{"compound": "molybdenum phosphide (MoP)", "space_group": "P6̄m2, no. 187", "system": "+2.4% biaxial strain in the (0001) plane", "experiment": "unstrained MoP (P-6m2): volume 14.35 Å³/atom (diffraction)", "method": "DFT-PBE", "volume per atom [Å³/atom]": 15.0}